Calculated properties

CuFeO3 (space group R-3) / HSE06 with independent particles / ion-clamped IPA dielectric constant computed on HSE06 bands: 7.68 / absorption coefficient α at λ = 193 nm from the HSE06 band structure: 80.72 per μm
Li$_5$AsS$_4$Br$_2$ (space group Amm2) / r²SCAN+rVV10 / mean atomic volume: 20 Å³ per atom
Zn2SnGeN4 (space group Pc), temperature: 300, mass of: Ge, mass: 118.7 / Boltzmann equation in the hybrid HSE06, with Ge's mass set to 118.7 / average κ$_L$ at 300 K (HSE06 BTE, one element's mass modified): 47.27 W/(m·K) / lattice thermal conductivity along the most conductive direction at 300 K from the Boltzmann transport equation (HSE06, atomic mass of one element changed): 51.06 W/(m·K) / lattice thermal conductivity along the least conductive direction at 300 K (BTE, HSE06, atomic mass of one element changed): 44.94 W/(m·K) / ratio of maximum to minimum directional lattice thermal conductivity at 300 K from the Boltzmann transport equation with HSE06 and a modified atomic mass for one element: 1.14 / average κ$_L$ without isotope scattering at 300 K (HSE06 BTE, one element's mass modified): 52.90 W/(m·K) / phonon ⟨Γ/ω⟩ at 300 K (HSE06, BTE, modified mass for one element): 0.52 %
Zn2TiON2 (space group P63mc) / DFT-r2SCAN / static k value: 13
Ba$_2$CuSn$_3$ intermetallic (space group Fmmm) / DFT-r2SCAN / formation energy: -0.6 eV atom⁻¹
Nd$_2$Pt$_4$Al$_3$ intermetallic (space group Cmce) / DFT-r2SCAN (remark: 4f moments left out) / total magnetic moment per atom: 0.0 μB/atom
stannite-type CZTS / DFT-r2SCAN / r2SCAN phonon thermal conductivity in the a direction at 300 K from Boltzmann transport theory: 10.09 W/(m·K) / component of the lattice thermal conductivity tensor along b at 300 K (DFT-r2SCAN, BTE): 10.09 W/(m·K) / c-axis phonon thermal conductivity κ$_{ph}$ at T = 300 K (Boltzmann transport equation, r²SCAN meta-GGA): 9.48 W/(m·K) / mean free path above which phonons carry half of the heat at 300 K (Boltzmann transport, r²SCAN): 188.2 nm / lattice contribution to the thermal conductivity at 300 K (directional average, single isotope per element, r2SCAN + BTE): 10.01 W/(m·K) / four-phonon scattering rate of heat-carrying phonons normalized to their total rate at 300 K (Boltzmann equation, r2SCAN functional): 18.3 % [measured: thermal conductivity 3 W/(m K) (300 K, measured total conductivity of a poor electrical conductor)]
Fe$_5$Ge$_2$ (iron germanide) (space group C2/m), (31-1) slab / DFT-r2SCAN / workfunction: 4.6 eV